Simulation summary

| Compound | Space group | Case | Method | Remark | Result | experiment |
|---|---|---|---|---|---|---|
| K2NiF4-type Ca2GeO4 | I4/mmm | - | DFT (PBEsol) | - | formation energy from the elements -2.60 eV/atom | - |
| Mg2TaN3 | C2/c | - | r2SCAN meta-GGA | - | atomic volume 12.2 Å^3/atom | - |
| PuNTe | P4/nmm | +3% biaxial strain in the (001) plane | HSE06 hybrid DFT | - | N(E) within ~0.2 eV of EF 0.371 states/eV per atom; spin polarization around the Fermi energy 6.19 %; largest local magnetic moment (spin contribution) 3.676 μ_B | - |
| TiP | Fm-3m | - | MACE-MPA-0 (machine-learned potential) | - | bulk modulus B0 114 GPa | - |
| LaYSn2Sb2O12 | P31m | +2.25% biaxial strain in the (0001) plane | DFT (PBEsol) | - | strain energy 11.19 meV per atom; average in-plane stress (tensile positive) 5.841 GPa | - |
| Lu5Ru4In | P4/mmm | - | PET-OMat-S (machine-learned potential) | - | elastic constant C44 41.31 GPa; isotropic Poisson ratio (VRH) 0.296; speed of sound (longitudinal, polycrystalline) 3.751 km s⁻¹; transverse elastic wave velocity in the polycrystal 2.020 km s⁻¹; θD from elastic constants 248.0 K | - |
| ZrTiSi2 | Pmm2 | at 9 GPa | DFT (PBEsol) | - | calculated band gap 0.00 eV | - |
| CsPbBr3 | Cmcm | +1% uniaxial strain along [100] | r2SCAN meta-GGA | - | strain energy 0.228 meV per atom; uniaxial normal stress (compression negative) 0.204 GPa | - |
| TaCoIr | P6_3/mmc | - | BEEF-vdW | - | N(E) within ~0.2 eV of EF 0.775 states/eV per atom | - |
| MgFePdPt | Pmm2 | - | PET-OMat-S (machine-learned potential) | - | bulk modulus B0 139 GPa | - |
| wurtzite ZnTe | P63mc | -2.4% biaxial strain in the (10-10) plane, other dimensions held | TASK | - | calculated min. direct gap 2.538 eV | ZnTe (P63mc): band gap = 2.3 eV (nanostructure, micro-photoluminescence of single nanowires at room temperature) |
| Co2Pd2Ni3 | Cm | - | OFR2 | - | N(E) within ~0.2 eV of EF 1.051 states/eV per atom; spin polarization around the Fermi energy -75.43 %; largest local magnetic moment (spin contribution) 1.892 μ_B | - |
| GeSb2Te4 | - | isolated sheet, -1% uniaxial strain along a shortest lattice vector | r2SCAN meta-GGA | - | harmonic mean of the directional hole effective masses 0.215 m₀ | - |
| MnAu2Ag6 | P-1 | - | SevenNet-l3i5 (machine-learned potential) | - | Hill shear modulus 19.97 GPa; VRH-averaged elastic modulus E 56.25 GPa; isotropic Poisson ratio (VRH) 0.408; speed of sound (longitudinal, polycrystalline) 3.366 km s⁻¹; transverse elastic wave velocity in the polycrystal 1.325 km s⁻¹; θD from elastic constants 171.3 K | - |
| Mg4S2SeTe | P-4m2 | - | PBEsol+D3(BJ) | - | calculated band gap 1.53 eV | - |
| NbMoSe4 | P-3m1 | - | HSE06 hybrid DFT | doubtful: it includes the strain energy of another functional's geometry | formation energy from the elements -0.85 eV/atom | - |
| WSi8 | I4/mmm | - | SG4 | - | atomic volume 13.6 Å^3/atom | - |
| Ti4AlC2Te | P-6m2 | on the lattice of Ti4AlC2Se | DFT (PBEsol) | - | N(E) within ~0.2 eV of EF 0.291 states/eV per atom | - |
| Ta2IrAl5 | C2/m | +1.2% uniaxial strain along [010] | DFT (PBEsol) | - | N(E) within ~0.2 eV of EF 0.538 states/eV per atom; strain energy 1.490 meV per atom; uniaxial normal stress (compression negative) 2.481 GPa | - |
| B2PN | I-42d | - | RPA@r2SCAN | - | formation energy from the elements -0.49 eV/atom | - |
| C6H4BrNO | P2_1 | at 2 GPa | r2SCAN+D3(BJ) | - | calculated min. direct gap 1.071 eV | - |
| MnRhAsO | Pmmn | spins up-up-down-down | GAM | - | net spin moment 0.00 μ_B/atom | - |
| Li2MgSiS4 | I-4 | - | HSE06 hybrid DFT | - | atomic volume 20.2 Å^3/atom | - |
| MoIr3Co2 | P-6m2 | - | PET-OMat-S (machine-learned potential) | - | elastic constant C44 114.4 GPa; isotropic Poisson ratio (VRH) 0.270; speed of sound (longitudinal, polycrystalline) 5.155 km s⁻¹; transverse elastic wave velocity in the polycrystal 2.892 km s⁻¹; θD from elastic constants 400.7 K | - |